First-principles data

Crystal, Symmetry, experiment, Method, Volume [Å³/atom]
LaScSb, I4/mmm, -, PBEsol, 27.6
MnTiSb2, P-3m1, -, PBE, 21.2
Fe2Te3S, Pm, -, SevenNet-l3i5 (machine-learned potential), 19.6
zinc-blende GaAs, F-43m, volume 22.59 Å³/atom (diffraction), PBEsol, 23.0